Computed values

compound	space group	method	result	experiment
LaGaTeO6	P-31c, No. 163	r²SCAN	ion-clamped dielectric constant 3.66; ionic contribution to the dielectric constant 10.7; refractive index 1.91; Δn 0.042; sub-bandgap reflectance 0.098; clamped-ion polarisability 13.5 Å³ per formula unit	-
BaBe2N2	I4/mcm, No. 140	r²SCAN	ion-clamped dielectric constant 5.08; ionic contribution to the dielectric constant 9.22; refractive index 2.25; Δn 0.075; sub-bandgap reflectance 0.148; clamped-ion polarisability 9.24 Å³ per formula unit	-
minyulite (KAl2(PO4)2F·4H2O)	-	r2SCAN and r2SCAN+rVV10	ion-clamped dielectric constant 2.37; ionic contribution to the dielectric constant 3.19; refractive index 1.54; Δn 0.011; sub-bandgap reflectance 0.045; clamped-ion polarisability 18.4 Å³ per formula unit	refractive index = 1.53 (orthorhombic, at 589 nm, middle principal value)
BiGa3(BO3)4	R32	HSE	ion-clamped dielectric constant 3.58; refractive index 1.89; Δn 0.094; sub-bandgap reflectance 0.095; clamped-ion polarisability 21.6 Å³ per formula unit	-
YAuO3	P21/m, No. 11	HSE	ion-clamped dielectric constant 5.19; refractive index 2.28; Δn 0.429; sub-bandgap reflectance 0.152; clamped-ion polarisability 8.91 Å³ per formula unit	-
KCO2N5	P21/c	r²SCAN	ion-clamped dielectric constant 2.48; ionic contribution to the dielectric constant 1.93; refractive index 1.57; Δn 0.341; sub-bandgap reflectance 0.050; clamped-ion polarisability 9.96 Å³ per formula unit	-
MgMn5O8	I-4m2, No. 119	HSE	ion-clamped dielectric constant 4.41; refractive index 2.10; Δn 0.268; sub-bandgap reflectance 0.126; clamped-ion polarisability 19.8 Å³ per formula unit	-
BiTeO4	C2, No. 5	r²SCAN	ion-clamped dielectric constant 5.31; ionic contribution to the dielectric constant 33.9; refractive index 2.30; Δn 0.165; sub-bandgap reflectance 0.156; clamped-ion polarisability 11.8 Å³ per formula unit	-
HfZr3Se8	R-3m	r2SCAN and r2SCAN+rVV10	ion-clamped dielectric constant 9.83; ionic contribution to the dielectric constant 28.1; refractive index 3.14; Δn 1.134; sub-bandgap reflectance 0.267; clamped-ion polarisability 56.1 Å³ per formula unit	-
Pb3SnTe4	Pm-3m, No. 221	HSE	ion-clamped dielectric constant 26.6; refractive index 5.15; Δn 0.000; sub-bandgap reflectance 0.456; clamped-ion polarisability 57.4 Å³ per formula unit	Sn0.25Pb0.75Te (alloy, Fm-3m): electronic permittivity = 38 (film, 300 K, infrared reflectivity)
Zn5Te4S	Imm2, No. 44	HSE	ion-clamped dielectric constant 6.99; refractive index 2.64; Δn 0.014; sub-bandgap reflectance 0.204; clamped-ion polarisability 41.6 Å³ per formula unit	-
MgAlON	Pca21, No. 29	HSE	ion-clamped dielectric constant 3.41; refractive index 1.85; Δn 0.064; sub-bandgap reflectance 0.088; clamped-ion polarisability 4.73 Å³ per formula unit	-